Calculations on triclinic TlBaLaSc2Se2S4 (P-1) with HSE06 yield a HSE06 lattice thermal conductivity in the a direction at 300 K from the phonon BTE of 0.78 W/(m·K), a bb component of the lattice thermal conductivity tensor at 300 K (BTE with HSE06 force constants) of 0.83 W/(m·K), a c-axis lattice thermal conductivity at 300 K from the Boltzmann transport equation with HSE06 of 0.71 W/(m·K), a mean free path above which phonons carry half of the heat at 300 K (Boltzmann transport, HSE06) of 21.3 nm, an isotopically pure mean κ_L at 300 K (HSE06, BTE) of 0.79 W/(m·K) and a 4ph share of the total scattering rate of heat-carrying phonons at 300 K (HSE06 phonon BTE) of 9.5 %.

Calculations on triclinic Y3CuO6 (P-1) with HSE06 yield a HSE06 lattice thermal conductivity in the a direction at 300 K from the phonon BTE of 6.19 W/(m·K), a bb component of the lattice thermal conductivity tensor at 300 K (BTE with HSE06 force constants) of 7.18 W/(m·K), a c-axis lattice thermal conductivity at 300 K from the Boltzmann transport equation with HSE06 of 5.10 W/(m·K), a mean free path above which phonons carry half of the heat at 300 K (Boltzmann transport, HSE06) of 29.4 nm, an isotopically pure mean κ_L at 300 K (HSE06, BTE) of 6.18 W/(m·K) and a 4ph share of the total scattering rate of heat-carrying phonons at 300 K (HSE06 phonon BTE) of 12.0 %.

Calculations on rhombohedral Na4Tl4Al6Si6O24BrF (R3) with HSE06 yield a HSE06 lattice thermal conductivity in the a direction at 300 K from the phonon BTE of 1.29 W/(m·K), a bb component of the lattice thermal conductivity tensor at 300 K (BTE with HSE06 force constants) of 1.29 W/(m·K), a c-axis lattice thermal conductivity at 300 K from the Boltzmann transport equation with HSE06 of 1.26 W/(m·K), a mean free path above which phonons carry half of the heat at 300 K (Boltzmann transport, HSE06) of 10.0 nm, an isotopically pure mean κ_L at 300 K (HSE06, BTE) of 1.28 W/(m·K) and a 4ph share of the total scattering rate of heat-carrying phonons at 300 K (HSE06 phonon BTE) of 18.7 %.

With HSE06, we obtain for rhombohedral ScHO (R-3m) a HSE06 lattice thermal conductivity in the a direction at 300 K from the phonon BTE of 8.52 W/(m·K), a bb component of the lattice thermal conductivity tensor at 300 K (BTE with HSE06 force constants) of 8.52 W/(m·K), a c-axis lattice thermal conductivity at 300 K from the Boltzmann transport equation with HSE06 of 6.79 W/(m·K), a mean free path above which phonons carry half of the heat at 300 K (Boltzmann transport, HSE06) of 22.5 nm, an isotopically pure mean κ_L at 300 K (HSE06, BTE) of 7.95 W/(m·K) and a 4ph share of the total scattering rate of heat-carrying phonons at 300 K (HSE06 phonon BTE) of 6.0 %.

With HSE06, we obtain for tri-α-PbO2-type zinc tantalate a HSE06 lattice thermal conductivity in the a direction at 300 K from the phonon BTE of 3.10 W/(m·K), a bb component of the lattice thermal conductivity tensor at 300 K (BTE with HSE06 force constants) of 2.36 W/(m·K), a c-axis lattice thermal conductivity at 300 K from the Boltzmann transport equation with HSE06 of 3.91 W/(m·K), a mean free path above which phonons carry half of the heat at 300 K (Boltzmann transport, HSE06) of 19.8 nm, an isotopically pure mean κ_L at 300 K (HSE06, BTE) of 3.16 W/(m·K) and a 4ph share of the total scattering rate of heat-carrying phonons at 300 K (HSE06 phonon BTE) of 10.4 %.

With HSE06, we obtain for ZnAl2SnN4 (Pc) a HSE06 lattice thermal conductivity in the a direction at 300 K from the phonon BTE of 57.37 W/(m·K), a bb component of the lattice thermal conductivity tensor at 300 K (BTE with HSE06 force constants) of 54.53 W/(m·K), a c-axis lattice thermal conductivity at 300 K from the Boltzmann transport equation with HSE06 of 57.13 W/(m·K), a mean free path above which phonons carry half of the heat at 300 K (Boltzmann transport, HSE06) of 719.6 nm, an isotopically pure mean κ_L at 300 K (HSE06, BTE) of 59.41 W/(m·K) and a 4ph share of the total scattering rate of heat-carrying phonons at 300 K (HSE06 phonon BTE) of 3.1 %.

Calculations on Be2PN3 (Pnma) with HSE06 yield a HSE06 lattice thermal conductivity in the a direction at 300 K from the phonon BTE of 109.75 W/(m·K), a bb component of the lattice thermal conductivity tensor at 300 K (BTE with HSE06 force constants) of 81.39 W/(m·K), a c-axis lattice thermal conductivity at 300 K from the Boltzmann transport equation with HSE06 of 106.53 W/(m·K), a mean free path above which phonons carry half of the heat at 300 K (Boltzmann transport, HSE06) of 141.0 nm, an isotopically pure mean κ_L at 300 K (HSE06, BTE) of 99.51 W/(m·K) and a 4ph share of the total scattering rate of heat-carrying phonons at 300 K (HSE06 phonon BTE) of 2.3 %.

Calculations on monoclinic K6NaCaSc(CN2)6 (P2/m) with HSE06 yield a HSE06 lattice thermal conductivity in the a direction at 300 K from the phonon BTE of 1.30 W/(m·K), a bb component of the lattice thermal conductivity tensor at 300 K (BTE with HSE06 force constants) of 1.14 W/(m·K), a c-axis lattice thermal conductivity at 300 K from the Boltzmann transport equation with HSE06 of 0.87 W/(m·K), a mean free path above which phonons carry half of the heat at 300 K (Boltzmann transport, HSE06) of 3.4 nm, an isotopically pure mean κ_L at 300 K (HSE06, BTE) of 1.12 W/(m·K) and a 4ph share of the total scattering rate of heat-carrying phonons at 300 K (HSE06 phonon BTE) of 27.2 %.

Calculations on triclinic AlVO4 (aluminium orthovanadate) (P-1) with HSE06 yield a HSE06 lattice thermal conductivity in the a direction at 300 K from the phonon BTE of 9.27 W/(m·K), a bb component of the lattice thermal conductivity tensor at 300 K (BTE with HSE06 force constants) of 8.49 W/(m·K), a c-axis lattice thermal conductivity at 300 K from the Boltzmann transport equation with HSE06 of 7.43 W/(m·K), a mean free path above which phonons carry half of the heat at 300 K (Boltzmann transport, HSE06) of 70.4 nm, an isotopically pure mean κ_L at 300 K (HSE06, BTE) of 8.44 W/(m·K) and a 4ph share of the total scattering rate of heat-carrying phonons at 300 K (HSE06 phonon BTE) of 6.3 %.

Calculations on β-trisilicon tetranitride with HSE06 yield a HSE06 lattice thermal conductivity in the a direction at 300 K from the phonon BTE of 137.84 W/(m·K), a bb component of the lattice thermal conductivity tensor at 300 K (BTE with HSE06 force constants) of 137.84 W/(m·K), a c-axis lattice thermal conductivity at 300 K from the Boltzmann transport equation with HSE06 of 325.13 W/(m·K), a mean free path above which phonons carry half of the heat at 300 K (Boltzmann transport, HSE06) of 239.4 nm, an isotopically pure mean κ_L at 300 K (HSE06, BTE) of 210.81 W/(m·K) and a 4ph share of the total scattering rate of heat-carrying phonons at 300 K (HSE06 phonon BTE) of 1.9 %. In experiments on Si3N4 (P63/m), the thermal conductivity is 69 W/(m K) (in the basal plane, 300 K) and the thermal conductivity is 180 W/(m K) (along c, 300 K).

Calculations on monoclinic HfSnO4 (P2_1/c) with HSE06 yield a HSE06 lattice thermal conductivity in the a direction at 300 K from the phonon BTE of 12.15 W/(m·K), a bb component of the lattice thermal conductivity tensor at 300 K (BTE with HSE06 force constants) of 13.36 W/(m·K), a c-axis lattice thermal conductivity at 300 K from the Boltzmann transport equation with HSE06 of 10.48 W/(m·K), a mean free path above which phonons carry half of the heat at 300 K (Boltzmann transport, HSE06) of 84.6 nm, an isotopically pure mean κ_L at 300 K (HSE06, BTE) of 12.12 W/(m·K) and a 4ph share of the total scattering rate of heat-carrying phonons at 300 K (HSE06 phonon BTE) of 2.6 %.

With HSE06, we obtain for rhombohedral ScInO3 (R-3) a HSE06 lattice thermal conductivity in the a direction at 300 K from the phonon BTE of 11.08 W/(m·K), a bb component of the lattice thermal conductivity tensor at 300 K (BTE with HSE06 force constants) of 11.08 W/(m·K), a c-axis lattice thermal conductivity at 300 K from the Boltzmann transport equation with HSE06 of 10.74 W/(m·K), a mean free path above which phonons carry half of the heat at 300 K (Boltzmann transport, HSE06) of 91.9 nm, an isotopically pure mean κ_L at 300 K (HSE06, BTE) of 10.97 W/(m·K) and a 4ph share of the total scattering rate of heat-carrying phonons at 300 K (HSE06 phonon BTE) of 3.7 %.

Calculations on orthorhombic Zn2HfTiN4 (Pmn2_1) with HSE06 yield a HSE06 lattice thermal conductivity in the a direction at 300 K from the phonon BTE of 21.80 W/(m·K), a bb component of the lattice thermal conductivity tensor at 300 K (BTE with HSE06 force constants) of 18.73 W/(m·K), a c-axis lattice thermal conductivity at 300 K from the Boltzmann transport equation with HSE06 of 18.50 W/(m·K), a mean free path above which phonons carry half of the heat at 300 K (Boltzmann transport, HSE06) of 186.1 nm, an isotopically pure mean κ_L at 300 K (HSE06, BTE) of 20.12 W/(m·K) and a 4ph share of the total scattering rate of heat-carrying phonons at 300 K (HSE06 phonon BTE) of 4.2 %.

Calculations on orthorhombic BeCo2O4 (Imma) with HSE06 yield a HSE06 lattice thermal conductivity in the a direction at 300 K from the phonon BTE of 43.24 W/(m·K), a bb component of the lattice thermal conductivity tensor at 300 K (BTE with HSE06 force constants) of 33.26 W/(m·K), a c-axis lattice thermal conductivity at 300 K from the Boltzmann transport equation with HSE06 of 36.37 W/(m·K), a mean free path above which phonons carry half of the heat at 300 K (Boltzmann transport, HSE06) of 97.8 nm, an isotopically pure mean κ_L at 300 K (HSE06, BTE) of 37.67 W/(m·K) and a 4ph share of the total scattering rate of heat-carrying phonons at 300 K (HSE06 phonon BTE) of 2.0 %.

With HSE06, we obtain for Al2Ge2O7 (P-1) a HSE06 lattice thermal conductivity in the a direction at 300 K from the phonon BTE of 14.18 W/(m·K), a bb component of the lattice thermal conductivity tensor at 300 K (BTE with HSE06 force constants) of 12.96 W/(m·K), a c-axis lattice thermal conductivity at 300 K from the Boltzmann transport equation with HSE06 of 12.35 W/(m·K), a mean free path above which phonons carry half of the heat at 300 K (Boltzmann transport, HSE06) of 57.1 nm, an isotopically pure mean κ_L at 300 K (HSE06, BTE) of 13.67 W/(m·K) and a 4ph share of the total scattering rate of heat-carrying phonons at 300 K (HSE06 phonon BTE) of 2.5 %.

With HSE06+D3, we obtain for monoclinic AuSbS2 (P2_1/c) a HSE06 lattice thermal conductivity in the a direction at 300 K from the phonon BTE of 2.75 W/(m·K), a bb component of the lattice thermal conductivity tensor at 300 K (BTE with HSE06 force constants) of 0.89 W/(m·K), a c-axis lattice thermal conductivity at 300 K from the Boltzmann transport equation with HSE06 of 1.92 W/(m·K), a 4ph share of the total scattering rate of heat-carrying phonons at 300 K (HSE06 phonon BTE) of 13.0 %, a HSE06 BTE lattice thermal conductivity κ_L in the best-conducting direction at 300 K of 3.03 W/(m·K) and a mean free path above which phonons carry half of the heat at 300 K (Boltzmann transport, HSE06) of 27.6 nm.

Calculations on orthorhombic ordered Ga0.2Al0.8P (Imm2) with HSE06 yield a HSE06 lattice thermal conductivity in the a direction at 300 K from the phonon BTE of 56.38 W/(m·K), a bb component of the lattice thermal conductivity tensor at 300 K (BTE with HSE06 force constants) of 35.33 W/(m·K), a c-axis lattice thermal conductivity at 300 K from the Boltzmann transport equation with HSE06 of 43.07 W/(m·K), a mean free path above which phonons carry half of the heat at 300 K (Boltzmann transport, HSE06) of 309.7 nm, an isotopically pure mean κ_L at 300 K (HSE06, BTE) of 45.65 W/(m·K) and a 4ph share of the total scattering rate of heat-carrying phonons at 300 K (HSE06 phonon BTE) of 5.8 %.

With HSE06, we obtain for triclinic ZnNi9O10 (P-1) (remark: without scattering by spins) a HSE06 lattice thermal conductivity in the a direction at 300 K from the phonon BTE of 20.40 W/(m·K), a bb component of the lattice thermal conductivity tensor at 300 K (BTE with HSE06 force constants) of 21.31 W/(m·K), a c-axis lattice thermal conductivity at 300 K from the Boltzmann transport equation with HSE06 of 18.94 W/(m·K), an isotopically pure mean κ_L at 300 K (HSE06, BTE) of 20.61 W/(m·K) and a HSE06 BTE lattice thermal conductivity κ_L in the best-conducting direction at 300 K of 21.33 W/(m·K).

Calculations on tetragonal CdZnSi2P4 (I-4) with HSE06 yield a HSE06 lattice thermal conductivity in the a direction at 300 K from the phonon BTE of 16.40 W/(m·K), a bb component of the lattice thermal conductivity tensor at 300 K (BTE with HSE06 force constants) of 16.40 W/(m·K), a c-axis lattice thermal conductivity at 300 K from the Boltzmann transport equation with HSE06 of 15.57 W/(m·K), a mean free path above which phonons carry half of the heat at 300 K (Boltzmann transport, HSE06) of 449.2 nm, an isotopically pure mean κ_L at 300 K (HSE06, BTE) of 16.68 W/(m·K) and a 4ph share of the total scattering rate of heat-carrying phonons at 300 K (HSE06 phonon BTE) of 6.8 %.

Calculations on trigonal Mg2SiO4 (dimagnesium silicate) (P-3m1) with HSE06 yield a HSE06 lattice thermal conductivity in the a direction at 300 K from the phonon BTE of 5.09 W/(m·K), a bb component of the lattice thermal conductivity tensor at 300 K (BTE with HSE06 force constants) of 5.09 W/(m·K), a c-axis lattice thermal conductivity at 300 K from the Boltzmann transport equation with HSE06 of 12.83 W/(m·K), a mean free path above which phonons carry half of the heat at 300 K (Boltzmann transport, HSE06) of 15.3 nm, an isotopically pure mean κ_L at 300 K (HSE06, BTE) of 7.83 W/(m·K) and a 4ph share of the total scattering rate of heat-carrying phonons at 300 K (HSE06 phonon BTE) of 8.0 %. Experiment gives Mg2SiO4 (Pnma) a thermal conductivity of 0.034 W/(cm K) (ceramic, 298 K, sintered, bulk density 2.8 g/cm3). Experiment gives Mg2SiO4 (forsterite, Pnma) a thermal conductivity of 5.12 W/(m K) (average over directions).

With HSE06, we obtain for AlRhO3 (R-3) a HSE06 lattice thermal conductivity in the a direction at 300 K from the phonon BTE of 32.87 W/(m·K), a bb component of the lattice thermal conductivity tensor at 300 K (BTE with HSE06 force constants) of 32.87 W/(m·K), a c-axis lattice thermal conductivity at 300 K from the Boltzmann transport equation with HSE06 of 30.63 W/(m·K), a mean free path above which phonons carry half of the heat at 300 K (Boltzmann transport, HSE06) of 101.2 nm, an isotopically pure mean κ_L at 300 K (HSE06, BTE) of 32.14 W/(m·K) and a 4ph share of the total scattering rate of heat-carrying phonons at 300 K (HSE06 phonon BTE) of 1.9 %.

With HSE06, we obtain for orthorhombic ZnAlON (Pna2_1) a HSE06 lattice thermal conductivity in the a direction at 300 K from the phonon BTE of 15.17 W/(m·K), a bb component of the lattice thermal conductivity tensor at 300 K (BTE with HSE06 force constants) of 15.20 W/(m·K), a c-axis lattice thermal conductivity at 300 K from the Boltzmann transport equation with HSE06 of 19.64 W/(m·K), a mean free path above which phonons carry half of the heat at 300 K (Boltzmann transport, HSE06) of 203.7 nm, an isotopically pure mean κ_L at 300 K (HSE06, BTE) of 16.99 W/(m·K) and a 4ph share of the total scattering rate of heat-carrying phonons at 300 K (HSE06 phonon BTE) of 7.4 %.

Calculations on tetragonal ZnMnGa4S8 (P-4) with HSE06 (remark: without scattering by spins) yield a HSE06 lattice thermal conductivity in the a direction at 300 K from the phonon BTE of 10.49 W/(m·K), a bb component of the lattice thermal conductivity tensor at 300 K (BTE with HSE06 force constants) of 10.49 W/(m·K), a c-axis lattice thermal conductivity at 300 K from the Boltzmann transport equation with HSE06 of 14.83 W/(m·K), an isotopically pure mean κ_L at 300 K (HSE06, BTE) of 12.19 W/(m·K) and a HSE06 BTE lattice thermal conductivity κ_L in the best-conducting direction at 300 K of 14.83 W/(m·K).

Calculations on orthorhombic ZrSnO4 (Cmmm) with HSE06 yield a HSE06 lattice thermal conductivity in the a direction at 300 K from the phonon BTE of 24.85 W/(m·K), a bb component of the lattice thermal conductivity tensor at 300 K (BTE with HSE06 force constants) of 26.20 W/(m·K), a c-axis lattice thermal conductivity at 300 K from the Boltzmann transport equation with HSE06 of 40.31 W/(m·K), a mean free path above which phonons carry half of the heat at 300 K (Boltzmann transport, HSE06) of 63.6 nm, an isotopically pure mean κ_L at 300 K (HSE06, BTE) of 31.34 W/(m·K) and a 4ph share of the total scattering rate of heat-carrying phonons at 300 K (HSE06 phonon BTE) of 3.4 %.